rev-vdW-DF2 run on GeWSe4 [P2/m] finished: E_form = -0.2 eV per atom
MACE-MPA-0 (machine-learned potential) run on MnCoB2 [P2_1/m] finished: lowest zone-center optical phonon frequency (negative if imaginary) = 193.8 1/cm
PBE run on Hf2ZrSiO8 [I-4m2] finished: hole effective mass m_h* harmonically averaged over directions = 3.652 mₑ
PBE run on Al2NP [P3m1], ε_biax = +2.4% in the (0001) plane, all other strains zero finished: strain energy E_s = 12.96 meV/atom, avg. in-plane stress (+ = tension) = 5.328 GPa
PBEsol run on InAlSb2 [R3m], at a pressure of 0.5 GPa finished: calculated min. direct gap = 0.194 eV
PBEsol run on LaCoAl2 [Cmmm] finished: N(E) within ~0.2 eV of E_F = 0.968 states/eV per atom
MACE-MPA-0 (machine-learned potential) run on HfGeSi2O8 [I-4m2] finished: atomic volume = 10 Å³/atom
mBJ run on SnGeO4 [Pmn2_1], ε_[100] = -2%, uniaxial finished: hole effective mass m_h* harmonically averaged over directions = 1.839 mₑ
PBEsol run on 3C-silicon carbide, (001) in-plane biaxial strain of +3% finished: static k value = 11; vs measured: unstrained SiC (3C, F-43m): static permittivity 10
r2SCAN run on Hf3TiS8, two-dimensional crystal, both in-plane lattice constants changed by +1% finished: strain energy E_s = 2.362 meV/atom, avg. in-plane σ_2D (tension > 0) = 0.993 N/m
PBE0 run on Zr2GeSiO8 [Cmm2] finished: calculated min. direct gap = 4.946 eV
PBEsol run on Fe2Ru3Ni3 [Pmmm], -1.2% uniaxial strain along [010] finished: magnetization M = 0.8 μ_B/atom
PET-OMat-S (machine-learned potential) run on Li2H2SbCl [Pm] finished: E_form = -0.6 eV per atom
HSE06@PBE run on W3MoS8 [P-6m2], +2.4% shear strain between [0001] and [11-20] finished: calculated VBM–CBM gap = 1.4 eV; vs measured: Mo0.25W0.75S2 (alloy, P63/mmc): band gap 2.27 eV (1 layer, 300 K, scanning tunnelling spectroscopy)
optB88-vdW run on PbSiGe2 [P3m1] finished: N(E) within ~0.2 eV of E_F = 0.182 states/eV per atom
HSE06@PBE run on BSb (boron antimonide), two-dimensional crystal finished: calculated VBM–CBM gap = 0.6 eV
rev-vdW-DF2 run on TaNbO4 [Pmmm], ε_[010] = -0.5%, uniaxial finished: N(E) within ~0.4 eV of E_F = 0.422 states/eV per atom
HSE06@PBE run on wurtzite cadmium selenide, (11-20) in-plane biaxial strain of +1.6% finished: calculated min. direct gap = 1.289 eV; vs measured: unstrained CdSe (P63mc): band gap 1.74 eV (300 K)
PET-MAD-S 1.6+D3(BJ) (machine-learned potential) run on Rb4TiPtH12 [P-3m1] finished: compression modulus = 18 GPa
PBEsol run on KLaHf2O6 [Fm-3m], using the KLaTi2O6 cell parameters (remark: doubtful) finished: conduction-band effective mass = 1.37 mₑ
r2SCAN run on Mn6AlGaC2 [Fm-3m], collinear AFM, moments changing sign from one (111) plane to the next (remark: doubtful: it includes the strain energy of another functional's geometry) finished: energy relative to the FM-initialized state = 17.24 meV per Mn atom
rVV10 run on SnC (tin carbide) [P3m1] finished: crystallographic density D_x = 6.207 g/cc, average nearest-neighbor distance = 2.088 Å, unit cell dimension a = 3.190 Å, lattice parameter c = 11.90 Å, Sn-site bond distance averaged over the first neighbor shell = 2.174 Å
LAK run on MnPdTe2 [P-3m1] finished: N(E) within ~0.2 eV of E_F = 0.453 states/eV per atom, degree of spin polarisation around E_F = 21.57 %, max. atomic spin moment m_s = 3.930 μB
PBE run on NiMo3 [R-3m] finished: N(E) within ~0.4 eV of E_F = 1.349 states/eV per atom